Simulation summary

| formula | symmetry | case | functional | remark | calculated band-gap energy [eV] | expt. |
|---|---|---|---|---|---|---|
| InAl₅N₃P₃ | P1 | - | mBJ | doubtful: the gap is so narrow that the bands may be crossed or inverted | 0.13 | - |
| ordered BiSbTe₂.₅Se₀.₅ | - | two-dimensional (2D) nanosheet | HSE06@PBE | - | 1.18 | - |
| S | C2 | - | HSE06@PBE | - | 2.74 | S (native sulfur, Fddd): band gap 2.6 eV (approximate) |
| CuPt-ordered InSb₀.₅As₀.₅ | - | - | HSE06+D3(BJ) | - | 0.00 | InSb0.5As0.5 (alloy, zinc blende, F-43m): band gap 0.11 eV (film, 5 K, magneto-infrared transmission) |
| WMo2Se6 | Cm | - | LDA | - | 0.78 | - |
| CoSi₂ | P3̄m1 | - | PBE | - | 0.00 | - |
| Sc₂InN₃ | P3̄m1 | (101̄0) face, slab thickness = 11.1 Å | HSE06+D3(BJ)-ATM | - | 0.81 | - |
| Cd2SSe | Pmn21 | - | WC | - | 0.61 | - |
| L12 CuAu₃ | - | (1 1 1) face, slab thickness = 9.2 Å | PBE+D3 | - | 0.00 | bulk CuAu3 (ordered L1_2, Pm-3m): band gap 0 eV (metallic, no gap) |
| PbSiAsSb | R3m | - | HSE06@PBE | - | 0.65 | - |
| SnPtS₄ | P2/m | two-dimensional (2D) nanosheet, 2L | WC | - | 1.21 | - |
| CuPt-ordered GaP₀.₅As₀.₅ | R3m | - | HSE06@PBE | - | 1.48 | GaP0.5As0.5 (alloy, F-43m): band gap 2.0 eV (300 K) |